Task: estimate the DD-r²SCANH with spin-orbit coupling result for Cs₂PtP₂ (space group Cmcm, orthorhombic).
Answer: bandgap difference (lowest direct − fundamental, DD-r2SCANH) 0.19 eV

Task: estimate the r2SCAN result for Li₄MoO₅ (space group P1̄, triclinic).
Answer: harmonic vibrational heat capacity per unit volume at 298 K calculated with r2SCAN 3.49 MJ/(m³·K)

Q: What does r²SCAN+rVV10 give for YOTeI (space group P4/nmm, tetragonal)?
A: The formation energy from the elements is -2.25 eV/atom.

Q: What does r2SCAN give for LiGaH₄ (lithium tetrahydrogallate) (space group I4̄, tetragonal)?
A: The volume is 14.1 A^3/atom.

Task: estimate the HSE06, changed by as much as spin-orbit coupling changes PBE's result for chalcopyrite In₀.₅Ga₀.₅P (gap: HSE06, wavelength: 1550, thickness: 500).
Answer: bandgap calculated with spin–orbit coupling (SOC) 2.02 eV
When In0.5Ga0.5P (alloy, F-43m) is measured, the band gap is 1.9 eV (298 K, direct, random alloy (disordered Ga/In)).

Q: What does r2SCAN give for scheelite-type lanthanum orthoarsenate?
A: The electron effective mass m* is 1.34 m_e.

Task: estimate the HSE06 result for ZrTe₂Br₂ (space group C2/m, monoclinic).
Answer: calculated minimum direct band gap 0.82 eV

Task: estimate the PBEsol result for LiHfRhPt (space group F4̄3m, cubic).
Answer: calculated band gap E_g 0.00 eV

Task: estimate the r²SCAN+rVV10 result for Ba₂PbSb₂ (space group Immm, orthorhombic).
Answer: volume 36.6 A^3/atom

Q: What does r2SCAN give for MgGe2 (space group Cmcm)?
A: The flat-surface solar absorptance is 22 %, the plasmonic figure of merit −ε′/ε″ at 300 nm is 1.13, the R at 300 nm is 69 %, the daylight transmittance at a film thickness of 10 nm is 19 %, the 300 nm reflectivity contrast between light polarizations is 11 points and the ratio of the second-largest to the largest principal plasma energy is 0.94.

Q: What does a learned potential, harmonic, on a structure that the potential relaxed and DFT didn't give for MgPtGe (space group Pnma, orthorhombic) (element: Ge)?
A: The minimum optical mode frequency at Γ from a machine-learning force field (MLFF, imaginary modes negative) is 30 cm^-1, the highest zone-centre mode wavenumber from an ML force field neglecting LO/TO splitting is 268 cm^-1, the lowest cell-doubling zone-boundary phonon frequency (MLIP, imaginary modes shown as negative) is 11 cm^-1, the imaginary soft-mode frequency from an ML potential (most negative value, 0 if none) is -19 cm^-1 and the phonon ω_max (MLIP) is 293 cm^-1.

Task: estimate the HSE06 result for TlF (thallium monofluoride) (space group Pbcm, orthorhombic).
Answer: volume 25.3 A^3/atom
Measurements on it find a volume of 21.68 Å³/atom (diffraction).

Task: estimate the r²SCAN+rVV10 result for K₃P₄F₃ (space group P2/m, monoclinic).
Answer: volume 17.7 A^3/atom

Q: What does r2SCAN give for rhombohedral LaCuO₃?
A: The volume is 11.5 A^3/atom.
Experiment gives it a volume of 11.54 Å³/atom (diffraction).

Q: What does anisotropic Eliashberg theory in PBEsol give for sudburyite (palladium monoantimonide)?
A: The anisotropic Eliashberg T_c is 0.9 K.
In the lab, it shows a superconducting temperature of 1.5 K (B8_1).

Task: estimate the r²SCAN+U result for Ca₂CoFeO₆ (space group R3̄, rhombohedral).
Answer: ρ_calc 4.57 g/cm3 and energy above the convex hull of competing phases 67 meV per atom

Task: estimate the r2SCAN result for L21 YCu₂In.
Answer: total magnetic moment per atom 0.00 Bohr magnetons per atom

Q: What does r2SCAN give for VO₂F (vanadium dioxide fluoride) (space group Cc, monoclinic)?
A: The formation energy from the elements is -2.64 eV/atom.

Q: What does r²SCAN+rVV10 give for Pd₄PbSb₂As (space group Imm2, orthorhombic)?
A: The volume is 19.8 A^3/atom.

Q: What does PBEsol, fully quasi-harmonic give for K₂LaClF₄ (space group P4/mmm, tetragonal)?
A: The PBEsol orientation-averaged coefficient of linear thermal expansion α at 300 K in the full quasiharmonic approximation is 40.5 ppm/°C.

Task: estimate the r²SCAN+rVV10 result for Tl₂SeO₃ (thallous selenite) (space group P3̄, trigonal).
Answer: min ω_opt(Γ) -46 cm^-1 and highest Γ-point phonon frequency including LO–TO splitting 784 cm^-1

Task: estimate the r²SCAN with independent particles and HSE06's gap result for LuAl₃O₆ (space group R3, rhombohedral).
Answer: V_d 70.3

Q: What does r2SCAN give for MgPdPb (space group F-43m)?
A: The volume is 22.2 A^3/atom.

Q: What does r2SCAN give for CuTaO₂F₂ (space group Cmcm, orthorhombic)?
A: The formation energy from the elements is -2.56 eV/atom.

Task: estimate the r²SCAN+rVV10 result for Tl₂TiO₃ (space group P2₁/m, monoclinic).
Answer: ρ_calc 7.78 g/cm3, energy above the convex hull of competing phases 13 meV per atom and cohesive energy per atom 5.11 eV/atom

Task: estimate the r2SCAN result for PdIn2Te3 (space group R-3m).
Answer: total magnetic moment per atom 0.00 Bohr magnetons per atom

Task: estimate the r²SCAN+rVV10 result for LiY₃Ir₂I₂ (space group R3̄m, rhombohedral).
Answer: formation energy from the elements -1.02 eV/atom

Task: estimate the derived from perturbation theory for the dielectric response (r²SCAN) result for ScTeCl (space group Cmcm, orthorhombic).
Answer: maximum principal refractive index n_max 3.06 and max. principal BEC of Sc 5.15 e

Task: estimate the r²SCAN+rVV10 with independent particles and r²SCAN+rVV10's gap, where absorption reaches 1 per μm result for Cd₂SI₂ (space group R3̄m, rhombohedral) (remark: by direct transitions alone, 0.60 eV above the indirect gap).
Answer: photon energy at which the absorption coefficient reaches 1 μm⁻¹ 2.13 eV

Task: estimate the HSE06 result for Be₂BrF₃ (space group C2, monoclinic).
Answer: calculated band gap E_g 7.07 eV

Task: estimate the r²SCAN, from the optical spectrum result for LiMgCdIn (space group R3̄m, rhombohedral).
Answer: ħω_p (Drude) 6.56 eV

Q: What does DD-r²SCANH with spin-orbit coupling give for perovskite YGaO₃ (space group Pnma, orthorhombic)?
A: The calculated band gap E_g is 6.94 eV.